PBEsol gives ZnO (P3m1, trigonal) (+2.4% biaxial strain in the (0001) plane) a volume per atom of 12.1 Å³ per atom. As measured, unstrained ZnO (P63mc) has a volume of 11.80 Å³/atom (diffraction).
vdW-DF2 gives Rb2AgAlCl6 (Fm-3m, cubic) a volume per atom of 27.4 Å³ per atom.
MACE-MPA-0 (machine-learned potential) predicts that InGa2AlSb4 (P-42m, tetragonal) has a volume per atom of 31.3 Å³ per atom.
PBEsol gives ZrTiPd (P4/nmm, tetragonal) (+1.6% biaxial strain in the (001) plane) a volume per atom of 17.6 Å³ per atom.
HSE06 gives YZrSb (P4/nmm, tetragonal) a volume per atom of 25.3 Å³ per atom.
PET-OMat-S (machine-learned potential) gives NaCdSb (P4/nmm, tetragonal) a volume per atom of 28.4 Å³ per atom.
HSE06 predicts that GeSi5C5Sn (P3m1) (+0.8% biaxial strain in the (0001) plane) has a volume per atom of 12.6 Å³ per atom.
LDA gives Ga3Al3TeSe2S3 (P31m, trigonal) (-2% biaxial strain in the (0001) plane) a volume per atom of 22.8 Å³ per atom.
LDA gives TiBiS2 (P-6m2, hexagonal) a volume per atom of 20.4 Å³ per atom.
LAK predicts that AlSb (F-43m, cubic) has a volume per atom of 30.8 Å³ per atom. When AlSb (F-43m) is measured, the volume is 28.86 Å³/atom (diffraction).
PET-OMAD-S (machine-learned potential) gives Si2CGe (P63mc, hexagonal) (-0.75% biaxial strain in the (0001) plane) a volume per atom of 14.8 Å³ per atom.
HSE12s predicts that D019 Ti3Sn (P63/mmc) has a volume per atom of 17.6 Å³ per atom.
r2SCAN gives Nb2CSi (Imm2, orthorhombic) a volume per atom of 13.2 Å³ per atom.
LDA gives MgZrRh (P4/nmm, tetragonal) a volume per atom of 17.4 Å³ per atom.
optB88-vdW predicts that YAu2Mg2 (I4/mmm) has a volume per atom of 21.5 Å³ per atom.
SevenNet-l3i5 (machine-learned potential) gives Ba2CoGa (R3m, rhombohedral) a volume per atom of 36.1 Å³ per atom.
LAK gives rock-salt TiN (Fm-3m) (+1.2% biaxial strain in the (111) plane) a volume per atom of 9.9 Å³ per atom. Measurements on unstrained TiN (Fm-3m) find a volume of 9.51 Å³/atom (diffraction).
PBEsol predicts that TaVN2 (Pmma, orthorhombic) has a volume per atom of 9.6 Å³ per atom.
PBEsol predicts that BAl3N2As2 (Cm) has a volume per atom of 13.9 Å³ per atom.
HSE06+D3(BJ) gives MoSTe (Cm, monoclinic) a volume per atom of 20.1 Å³ per atom.
vdW-DF2 gives Ru7Ir (P-6m2, hexagonal) a volume per atom of 15.0 Å³ per atom.
HISS gives SnSi6C (Pm) (remark: doubtful: the cell isn't fully relaxed) a volume per atom of 18.3 Å³ per atom.
r2SCAN gives HfCoNiGa (Imm2, orthorhombic) (remark: doubtful: the cells may be in different spin or electronic states, so their differences needn't come from the stated change) a volume per atom of 13.5 Å³ per atom.
TPSS predicts that RuB2-type OsB2 (+1% biaxial strain in the (001) plane) has a volume per atom of 9.3 Å³ per atom. Measurements on unstrained OsB2 (Pmmn) find a volume of 9.14 Å³/atom (diffraction).
HISS predicts that Ag2CdSnSe2S2 (Pm, monoclinic) has a volume per atom of 26.4 Å³ per atom.
HSE06 gives Sc3Cu2Zn (P4/mmm, tetragonal) (-0.5% uniaxial strain along [110]) a volume per atom of 17.9 Å³ per atom.
SCAN predicts that BaCa2P2 (P-3m1, trigonal) (-1.5% uniaxial strain along [11-20]) has a volume per atom of 30.7 Å³ per atom.
PBEsol gives Ti4CuZn (P4/mmm, tetragonal) a volume per atom of 15.3 Å³ per atom.
r2SCAN gives CaRu3B2 (P6/mmm, hexagonal) a volume per atom of 13.1 Å³ per atom.
r2SCAN predicts that MoRu2 (P63/mmc, hexagonal) has a volume per atom of 14.2 Å³ per atom.
TM gives V10InGa (C2/m, monoclinic) (+2% biaxial strain in the (100) plane) a volume per atom of 14.2 Å³ per atom.
r2SCAN predicts that MgY2Ag (P4mm, tetragonal) has a volume per atom of 25.7 Å³ per atom.